Simulation summary

formula & symmetry & system & functional & remark & result & experiment \\
\hline
CaTa2O6 & P4/mmm & - & PET-OMat-S (machine-learned potential) & without LO-TO splitting & highest Γ-point phonon frequency 883 1/cm & - \\
As4 Ga1 In4 Sb1 & R3m & - & SevenNet-l3i5 (machine-learned potential) & - & min. optical phonon freq. at Γ (imag. as negative) 25.99 1/cm & - \\
Co2Ni4In2BC & I4/mmm & on the lattice of Ir2Ni4In2BC & DFT (PBEsol) & without LO-TO splitting & highest Γ-point phonon frequency 644 1/cm & - \\
Cu2 Mg1 Sc3 & P4/mmm & lattice fixed to that of MgSc$_{3}$Ru$_{2}$ & r2SCAN meta-GGA & - & electrical resistivity at 300 K 34.2 μΩ·cm & - \\
Bi1 Cu2 Hg1 & Pmmn & - & DFT (PBEsol) & - & E$_{form}$ 0.13 eV atom⁻¹ & - \\
Cd1 Ni1 Si2 Y1 & I$\bar{4}$m2 & - & r2SCAN meta-GGA & - & D(E) averaged from about 0.2 eV below to about 0.2 eV above E$_{F}$ 0.227 states/eV per atom & - \\
Ir3 Y2 Zn1 & R$\bar{3}$m & - & r²SCAN+SOC & - & D(E) averaged from about 0.2 eV below to about 0.2 eV above E$_{F}$ 0.768 states/eV per atom & - \\
MgZn2O3 & P3m1 & +3% biaxial strain in the (0001) plane & HSE06 hybrid DFT & - & calculated minimum direct energy gap 2.887 eV & MgZn2O3 (alloy, P63mc): band gap = 3.99 eV (film, optical transmission) \\
N6 V1 Zr5 & P$\bar{3}$m1 & - & r²SCAN+rVV10 & not the ground state; doubtful & E$_{form}$ -1.86 eV atom⁻¹ & - \\
B4 Ti1 Zr1 & P6/mmm & SL with (m, n) = (1, 1) & DFT (PBEsol) & - & electron mean free path (EMFP) at 300 K 44.60 nm & - \\
Br6 In1 Rb2 Sc1 & R3 & lattice fixed to that of K$_{2}$ScInBr$_{6}$ & HSEsol+SOC & - & calculated band gap E$_{g}$ 3.02 eV & - \\
Cl6 Ge1 Rb1 Sc1 & P312 & -2.25% biaxial strain parallel to (10$\bar{1}$0), zero out-of-plane strain & HSE06 hybrid DFT & - & mean NN distance 2.586 Å; smallest first-neighbour distance of germanium 2.623 Å; maximum first-shell Ge–neighbour separation r$_{max}$ 2.684 Å & - \\
Cd1 F4 Mg1 & I4$_{1}$md & - & DFT (PBEsol) & - & average high-frequency dielectric constant 2.350; n$_{∞}$ (orientational average) 1.533; birefringence Δn (n$_{e}$ − n$_{o}$) 0.029 & - \\
LiBeP & P63/mmc & - & HSE06 hybrid DFT & - & E$_{form}$ -0.05 eV atom⁻¹ & - \\
As1 Cs1 Li4 P1 Rb1 & Pmm2 & - & PBEsol+D3(BJ) & - & min. optical phonon freq. at Γ (imag. as negative) 44.54 1/cm & - \\
TiNi2Al3 & P4/mmm & - & HSE06 hybrid DFT & - & D(E) averaged from about 0.4 eV below to about 0.4 eV above E$_{F}$ 0.378 states/eV per atom & - \\
As2 Ga1 In5 P2 Sb2 & C2 & - & MACE-MPA-0+D3(BJ) (machine-learned potential) & - & E$_{form}$ -0.14 eV atom⁻¹ & - \\
Nb1 O8 Ta1 Y2 & C2 & - & DFT (PBEsol) & - & ε(0) 19.8 & - \\
alpha-vanadium pentoxide & Pmmn & (100)-plane biaxial strain: -3% & r2SCAN meta-GGA & - & unit-cell parameter a 3.606 Å; lattice parameter b 11.17 Å; length of lattice vector c 4.246 Å; density 3.531 g/cm³; mean NN distance 1.688 Å; smallest first-neighbour distance of vanadium 1.573 Å & V2O5 (Pmmn): a = 11.51, c = 4.37 Å (single crystal, on the paper's own axes); unstrained V2O5 (orthorhombic, Pmmn): density = 3.352 g/cm³ (298 K) \\
Cr1 W3 & Fm$\bar{3}$m & - & AM05 & doubtful & average band velocity magnitude at E$_{F}$ 3.914 10⁵ m/s & - \\
Bi2AlGaO6 & Cm & - & DFT (PBEsol) & - & direction-averaged hole mass m$_{h}$ (harmonic mean) 0.708 m₀; maximum zone-centre vibrational frequency of the computational cell 726.0 1/cm & - \\
Cl2 F2 In1 Rb1 & P4/mmm & - & HSE06 hybrid DFT & - & mean atomic volume 24.6 Å³/atom & - \\
Ba2MgO2Cl2 & C2/m & - & r²SCAN+D3(BJ)-ATM & without LO-TO splitting & highest Γ-point phonon frequency 672 1/cm & - \\
InGa4PAs4 & R3m & -0.75% biaxial strain in the (0001) plane & r2SCAN meta-GGA & - & strain energy per atom 1.328 meV/atom; average in-plane normal stress (+ tensile, − compressive) -1.232 GPa & - \\